Simulation summary

With vdW-DF2, we obtain for NaF3 (R-3m) a theoretical lowest direct band-gap energy E_dir of 2.013 eV.

With LDA, we obtain for a (001) film of ZrO2 (about 8 Å thick) a theoretical lowest direct band-gap energy E_dir of 3.759 eV.

Calculations on the (112̄0) face of ordered Mg₀.₂₅Cd₀.₅Hg₀.₂₅Te (#160) (6.9-Å-thick slab) with HISS yield a theoretical lowest direct band-gap energy E_dir of 2.432 eV.

With HISS, we obtain for a sheet of Sn₄PtS₈Se₂ (#8) (thickness of 2 layers) a theoretical lowest direct band-gap energy E_dir of 2.320 eV.

With HISS, we obtain for the (100) face of Pb₃SSeTe (#12) (13.0-Å-thick slab) a theoretical lowest direct band-gap energy E_dir of 1.347 eV.

Calculations on Na₂HgSnSe₄ (#82) with HSE06 yield a theoretical lowest direct band-gap energy E_dir of 1.986 eV and an orientationally averaged effective hole mass (harmonic average) of 0.573 m₀.

With LDA, we obtain for the (112̄0) face of HgGa₄Sb₄Te (#160) (8.7-Å-thick slab) a theoretical lowest direct band-gap energy E_dir of 0.886 eV.

Calculations on the (010) face of Ti₃Se₄ (#12) (5.2-Å-thick slab) with HSE06 (remark: doubtful) yield a theoretical lowest direct band-gap energy E_dir of 0.338 eV.

With PBEsol, we obtain for the (001) face of titanium dioxide (TiO₂) (#62) (13.6-Å-thick slab) a theoretical lowest direct band-gap energy E_dir of 2.779 eV. Experimentally, bulk TiO2 (anatase, I41/amd) has a smallest direct gap of 3.98 eV (experiment quoted from earlier work).

With HSE06, we obtain for the (001) surface of CsAuSe3 (C2/c) (7.1 Å film) a theoretical lowest direct band-gap energy E_dir of 2.521 eV.

Calculations on the (010) face of ordered Cd₀.₅Zn₀.₅S (#8) (9.8-Å-thick slab) with HISS yield a theoretical lowest direct band-gap energy E_dir of 3.394 eV.

With HISS, we obtain for CaBi2S4 (R-3m) a theoretical lowest direct band-gap energy E_dir of 2.254 eV and an orientationally averaged effective hole mass (harmonic average) of 1.501 m₀.

Calculations on ordered ScSBr₀.₅I₀.₅ (#25) with HSE06+D3 yield a theoretical lowest direct band-gap energy E_dir of 2.843 eV and an orientationally averaged effective hole mass (harmonic average) of 0.481 m₀.

Calculations on the (100) face of Li₅CuO₄ (#2) (6.6-Å-thick slab) with HISS yield a theoretical lowest direct band-gap energy E_dir of 3.682 eV.

With HSE12+SOC, we obtain for the (112̄0) face of ordered In₀.₂₅Al₀.₇₅P₀.₅As₀.₅ (#160) (6.0-Å-thick slab) a theoretical lowest direct band-gap energy E_dir of 1.360 eV.

With HSE06, we obtain for the (100) surface of HgZnSe2 (Pna21) (7.2 Å film) a theoretical lowest direct band-gap energy E_dir of 1.901 eV.